Calculated properties

Within SevenNet-l3i5 (machine-learned potential), tetragonal Ba₃HfTi₂O₉ (space group P4/mmm, No. 123) is found to have a volume of 14 Å³/atom.
Within SevenNet-l3i5 (machine-learned potential), orthorhombic AgCuHgI₄ (space group P222, No. 16) ((100) biaxial strain, ε = +0.8%) is found to have a volume of 38 Å³/atom.
Within GFN1-xTB (tight binding), In6PAs5 (space group P3m1) (-2.4% biaxial strain in the (0001) plane) is found to have a volume of 27 Å³/atom.
As measured, unstrained ZrN (Fm-3m) has a volume of 11.99 Å³/atom (diffraction). hexagonal zirconium(III) nitride (space group P6₃/mmc, No. 194) ((0001) biaxial strain, ε = +3%) was studied in DFT (LDA), where its volume equals 12 Å³/atom.